With PBEsol, we obtain for As1 Br6 Cs2 Li1 (P4/mmm, #123) an average volume per atom of 31.5 Å³/atom.

Calculations on Na2MgSn (P63/mmc) (-1.5% biaxial strain in the (0001) plane) with PBEsol yield a strain component in the direction normal to (0001) of 0.501 %.

Calculations on ordered AgGa0.5Al0.5O2 (C2/m, #12) with RPBE yield an E_form of -1.39 eV/atom.

With PBE, we obtain for FeSi-type RuGe (remark: without LO-TO splitting) a highest-frequency Γ mode without LO–TO splitting of 289 1/cm.

Calculations on GaAlB2N4 (P3m1) with MACE-MPA-0 (machine-learned potential) yield an average volume per atom of 8.4 Å³/atom.

Calculations on ordered Ta0.25Nb0.75As0.5Sb0.5 (Pmm2, #25) with SevenNet-l3i5 (machine-learned potential) yield an arithmetic mean of the Voigt and Reuss shear moduli of 48.27 GPa, a modulus of elasticity (Hill average) of 131.1 GPa, a polycrystalline Poisson's ratio ν (Hill average) of 0.358, a longitudinal wave velocity of the polycrystalline aggregate of 4.935 km/s, a transverse elastic wave velocity in the polycrystal of 2.321 km/s and an elastic-constant Debye temperature T_D of 287.7 K.

With r2SCAN+rVV10, we obtain for sulvanite-type Cu3TaTe4 a polycrystalline Poisson's ratio ν (Hill average) of 0.231, a longitudinal wave velocity of the polycrystalline aggregate of 3.167 km/s, a transverse elastic wave velocity in the polycrystal of 1.873 km/s and an elastic-constant Debye temperature T_D of 209.4 K.

With PBEsol, we obtain for Al1 As2 Tl1 Zr1 (P-4m2, #115) (with the lattice vectors of TiTlAlAs2) a theoretical band-gap energy of 0.00 eV.

With PET-OMAD-S (machine-learned potential), we obtain for O5 Ta2 (Pmmn, #59) an average volume per atom of 13.8 Å³/atom. When O5 Ta2 (Pmmm) is measured, the volume is 12.73 Å³/atom (diffraction).

With LDA, we obtain for Pb1 Si7 (I-42m, #121) an arithmetic mean of the Voigt and Reuss shear moduli of 50.86 GPa, a modulus of elasticity (Hill average) of 126.2 GPa, a C11 of 131.8 GPa, a C12 of 55.72 GPa, a C13 of 56.25 GPa and a C33 of 131.1 GPa.

With PBEsol, we obtain for GaAlAs2 (Cm) (+1.6% biaxial strain in the (100) plane, other dimensions held) a direction-averaged hole mass m_h (harmonic mean) of 0.167 m_0 and a half-trace of the in-plane stress tensor (compression negative) of 2.644 GPa.

Calculations on C1 Si3 (Fmm2, #42) with PET-OMat-S (machine-learned potential) yield an arithmetic mean of the Voigt and Reuss shear moduli of 55.02 GPa and a modulus of elasticity (Hill average) of 143.0 GPa.

Calculations on rock-salt GaN with LDA yield a B_0 of 270 GPa. Experimentally, it has a bulk modulus of 208 GPa (NaCl type, high-pressure phase, equation-of-state fit, high-pressure X-ray diffraction).

Calculations on ordered Ga0.75Al0.25As0.75Sb0.25 (Pmm2, #25) with LDA (remark: doubtful) yield an electron effective mass of 0.04 m_0.

With r2SCANh, we obtain for Ga4 N3 P1 (P-43m, #215) a theoretical band-gap energy of 0.62 eV.

Calculations on Cr1 Nb1 O4 (Cmmm, #65) with MACE-MPA-0 (machine-learned potential) (remark: without LO-TO splitting) yield a highest-frequency Γ mode without LO–TO splitting of 779 1/cm.